Within GGA-PBEsol, Ge3Si3N8 (space group P31c) is found to have a V/N of 11.4 A^3/atom. MgCdS₂ (space group P3m1) was studied in GGA-PBE, where its V/N equals 24.6 A^3/atom. MgSnO₂ (space group P4mm) was studied in PBEsol+D3(BJ), where its V/N equals 16.0 A^3/atom. Within PET-OMat-S (machine-learned potential), PtRuGeSi (space group P2₁) is found to have a V/N of 14.4 A^3/atom. Rb₃MnO₃ (space group P2₁/c) was studied in PBE+U, where its V/N equals 21.5 A^3/atom. Within PET-MAD-S 1.6 (machine-learned potential), Pb₄SSe₃ (space group I4/mmm) is found to have a V/N of 28.9 A^3/atom. Within PBE+D3(BJ), Sb (space group Pm-3m) (at 2 GPa) is found to have a V/N of 27.8 A^3/atom. In the lab, Sb (Pm-3m) at ambient pressure shows a volume of 31.55 Å³/atom (diffraction). BaCrSb₂ (space group I4/mmm) (-2.25% uniaxial strain along [001]) was studied in SevenNet-0 (machine-learned potential), where its V/N equals 29.7 A^3/atom. Bi2MnFeO6 (space group R3) (-1% biaxial strain in the (0001) plane) was studied in MACE-MPA-0 (machine-learned potential), where its V/N equals 12.8 A^3/atom. Within r2SCAN meta-GGA, Nb₃Te₄ (space group P6₃/m) (-2% uniaxial strain along [1-100]) is found to have a V/N of 26.2 A^3/atom. Experimentally, unstrained Nb3Te4 (P63/m) has a volume of 25.69 Å³/atom (diffraction). CdSnO₃ (space group C2/m) (+1.6% biaxial strain in the (100) plane) was studied in GGA-PBEsol, where its V/N equals 14.0 A^3/atom. Within optB88-vdW, WMoS₂Se₂ (space group P3m1) is found to have a V/N of 20.0 A^3/atom.